crystal	space group	case	theory	remark	result	measured
Sn₃Ge₅ (tin germanide)	Pm, no. 6	-	r²SCAN	-	volume 27.5 Å³/atom	-
Ca₃GeO	Pm-3m, no. 221	keeping the Ca₃PbO lattice	PBEsol	-	lowest optical phonon at the zone centre (negative if imaginary) 81.34 cm⁻¹	-
3C-GaP	-	-	PBEsol	-	hole mass (harmonic mean over directions) 0.206 m_e	hole mass 0.67 m_e (300 K)
Ti4IrAu3	P4/mmm	-	PBEsol	-	formation energy -0.47 eV/atom	-
rock salt SnS	-	-	LDA	-	volume 23.4 Å³/atom	volume 24.39 Å³/atom (diffraction)
Tl2CdGeTe4	I-42m	+1% uniaxial strain along [001]	PBEsol	-	mean transverse strain -0.309 %	-
In₂AlAs₂Sb	I-4m2, no. 119	-	PBE	-	lowest optical phonon at the zone centre (negative if imaginary) 40.98 cm⁻¹	-
LiBC	P6₃/mmc, no. 194	-	PBE	-	volume 7.7 Å³/atom	-
Sc2InN3	P-3m1	+2% biaxial strain in the (10-10) plane	r²SCAN	-	hole mass (harmonic mean over directions) 0.437 m_e; energy relative to the unstrained cell 12.41 meV/atom; mean in-plane stress, positive in tension 8.088 GPa	-
GaAlB₂N₄	Cm, no. 8	biaxial ε_∥ = -2.4%, (001) plane	PBEsol	-	longest distance from N to its first shell of neighbours 1.836 Å; strain normal to the (001) plane 1.253 %	-
NiBr₂ (nickel bromide)	P-3m1, no. 164	initial structure: 1T (octahedral)	HSE03	-	largest spin moment on one atom 1.582 μB	NiBr2 (R-3m): ordered moment 2 μB (for Ni)
Ni-Co-Pd compound NiCo₅Pd₂	P3m1, no. 156	-	EAM (force field)	-	volume 12.2 Å³/atom	-
AgInSn2	C2/m	-	r²SCAN	-	density of states within about 0.2 eV of the Fermi level 0.413 states/eV per atom; mean Fermi velocity 10.60 10⁵ m/s	-
In₃GaAs₂Sb₂	Cm, no. 8	-	HSEsol	-	calculated band gap 0.00 eV	-
Pb3CdSn2Se6	Cmmm	-	SevenNet-0 (machine-learned potential)	-	volume 28.3 Å³/atom	-
1T-HfS₂	P-3m1, no. 164	-	PBE+D3(BJ)	-	volume 21.5 Å³/atom	-
InAl₂AsSb₂	Cm, no. 8	-	PBE	-	electron effective mass 0.04 m_e	-
Mo₃ReS₅Se₃	P3m1, no. 156	biaxial ε_∥ = +0.8%, (0001) plane	PBE+D3(BJ)	-	density of states within about 0.4 eV of the Fermi level 0.244 states/eV per atom; spin polarisation near the Fermi level 17.21 %; largest spin moment on one atom 0.403 μB; energy relative to the unstrained cell 1.249 meV/atom; mean in-plane stress, positive in tension 1.599 GPa	-
Ta3NbRu4	Pmmm	at 3 GPa	PBEsol	-	density of states within about 0.2 eV of the Fermi level 0.834 states/eV per atom	-
anatase HfO₂	-	-	r²SCAN	doubtful	hole mass (harmonic mean over directions) 1.086 m_e	-
Sc2GaB3N6	Cm	-	PBEsol	-	mean distance from the B site to its 6 nearest neighbours 2.063 Å	-
ScAlO3	R3c	-	r²SCAN	-	hole mass (harmonic mean over directions) 1.129 m_e	-
Mn-Fe-Pt-Ni compound MnFePtNi	Pmmm, no. 47	+3% uniaxial strain parallel to [001]	PBEsol	-	magnetic moment 0.00 μB/atom	-
AgLiTaNbO₆	R3, no. 146	+1% uniaxial strain parallel to [0001]	PBE	doubtful	electron effective mass 1.74 m_e	-